CsCl-type VRu, +2.4% uniaxial strain parallel to [111] by DFT (r2SCAN) → density of states within about 0.2 eV of the Fermi level 1.584 states/eV per atom, mean Fermi velocity 3.122 10⁵ m/s, energy relative to the unstrained cell 6.240 meV/atom, uniaxial stress, positive in tension 6.160 GPa
Ba₃ZrTi₂O₉ in No. 38, +1% (001) biaxial strain by hybrid DFT (HSE06) → computed band gap 3.49 eV
Pt2Mg3 in P-3m1 by hybrid DFT (HSE06) → computed band gap 0.00 eV
Na₄Y₂ScInS₈ in No. 12 by DFT (LDA) (remark: doubtful: it includes the strain energy of another functional's geometry) → energy of formation -1.68 eV per atom
BeAg2SiS4 in P1 by DFT (r2SCAN) → computed band gap 2.16 eV
C₃H₅N₉ in No. 2 by rVV10 → volume 9.7 Å³ per atom [experimental value: volume = 9.92 Å³/atom (150 K, diffraction)]
RbKLiP in No. 11 by SevenNet-l3i5 (machine-learned potential) → lowest optical phonon at the zone centre (negative if imaginary) 53.11 cm⁻¹
TiIrCoPt in F-43m by hybrid DFT (HSE06) (remark: doubtful) → density of states within about 0.2 eV of the Fermi level 0.536 states/eV per atom, spin polarisation near the Fermi level -47.72 %, largest spin moment on one atom 1.979 μB
tetragonal SrTiO3 in I4/mcm, at 3 GPa by hybrid DFT (HSE06) (remark: doubtful) → hole mass (harmonic mean over directions) 1.147 m_e
Sc₂Al₃SiGe in No. 2 by HSE03 → density of states within about 0.4 eV of the Fermi level 0.263 states/eV per atom
SiO2 in P6222, +2.4% uniaxial strain along [0001] by DFT (r2SCAN) → volume 13.7 Å³ per atom [experimental value: unstrained SiO2 (P6222): volume = 13.23 Å³/atom (diffraction)]
Cd₂WNbN₄ in No. 187, 5 GPa by DFT (r2SCAN) → reflectance at 589 nm 33.75 %, refractive index at 589 nm 3.487, extinction coefficient at 589 nm 0.958, refractive index at 193 nm 2.826, extinction coefficient at 193 nm 2.325
Zr₄C₂PSe in No. 187 by hybrid DFT (HSE06) → elastic constant C33 352.1 GPa, elastic constant C44 148.0 GPa, Poisson's ratio (Hill average) 0.210, longitudinal speed of sound in a polycrystal 7.256 km/s, transverse speed of sound in a polycrystal 4.395 km/s, elastic Debye temperature 575.0 K
Y₃CoGaS₇ in No. 173, AFM, alternating (0001) planes by SOGGA → net moment 0.08 μB per atom
ordered HfS₁.₅Se₀.₅ in No. 12 by PET-MAD-S 1.6+D3(BJ) (machine-learned potential) → bulk modulus 34 GPa
titanium diselenide in No. 160 by rVV10 → volume 22.7 Å³ per atom [experimental value: TiSe2 (P-3m1): volume = 21.60 Å³/atom (diffraction)]
MgIr2CoC in P4/mmm by SevenNet-l3i5 (machine-learned potential) → lowest optical phonon at the zone centre (negative if imaginary) -216.7 cm⁻¹
LaMoN3 in P21/m, -1% biaxial strain in the (001) plane by DFT-PBEsol → hole mass (harmonic mean over directions) 1.236 m_e, energy relative to the unstrained cell 2.040 meV/atom, mean in-plane stress, positive in tension -1.865 GPa
Au₅Al in No. 123, -0.8% (001) biaxial strain by hybrid DFT (HSE06) (remark: doubtful: it relaxed to a cell whose proportions differ from the given one's by over 8%) → density of states within about 0.2 eV of the Fermi level 0.223 states/eV per atom, energy relative to the unstrained cell 0.299 meV/atom, mean in-plane stress, positive in tension -0.314 GPa
Hf₂Zr₂NbN₅ in No. 166 by DFT-PBEsol → energy of formation -1.76 eV per atom
TaRh in No. 166 by PET-MAD-S 1.6 (machine-learned potential) → elastic Debye temperature 231.3 K
ordered Mg₀.₅Zn₀.₅Rh₂Ga in No. 123, ordering with P4/mmm symmetry, 33% of pairs unlike by PET-OMat-S (machine-learned potential) → volume 14.1 Å³ per atom
Mg₄Ag₄Bi₃Sb in No. 107 by rMS-RPBEl → volume 23.5 Å³ per atom
Hf₃VO₈ in No. 6 by DFT-PBEsol → mean distance from the Hf site to its 5 nearest neighbours 2.009 Å
YInTi₂O₇ in No. 74 by BLYP (remark: doubtful: it includes the strain energy of another functional's geometry) → energy of formation -2.96 eV per atom
Ni3Ge4 in C2/m by MACE-MPA-0 (machine-learned potential) (remark: without LO-TO splitting) → top optical phonon 268 cm⁻¹
ordered Zn₂PBr₀.₅Cl₀.₅ in No. 82 by MACE-MPA-0 (machine-learned potential) → volume 23.5 Å³ per atom
V₁₀Ru in No. 12, +2% (001) biaxial strain by DFT-PBEsol → volume 13.1 Å³ per atom
ordered In₀.₅Sc₀.₅N in No. 164 by r2SCAN+rVV10 (remark: doubtful) → hole mass (harmonic mean over directions) 0.301 m_e
Al₄ZrNbO₁₀ in No. 38 by DFT (r2SCAN) → density 4.278 g/cm³, mean distance to the nearest neighbour 1.876 Å, lattice constant a 10.19 Å, lattice constant b 3.629 Å, lattice constant c 9.493 Å, mean distance from the Nb site to its 6 nearest neighbours 2.056 Å
ordered La₂GeS₀.₅Se₀.₅ in No. 74, ordering with Imma symmetry, 62% of pairs unlike by MACE-MPA-0 (machine-learned potential) → shear modulus (Hill average) 31.25 GPa, Young's modulus (Hill average) 80.04 GPa, highest zone-centre vibration of the computed cell 195.7 cm⁻¹, energy relative to the P2/m order -13.36 meV/atom, Poisson's ratio (Hill average) 0.281, longitudinal speed of sound in a polycrystal 4.203 km/s
Ni2Al3 in I4/mmm, -2.4% uniaxial strain along [100] by AM05 → computed band gap 0.00 eV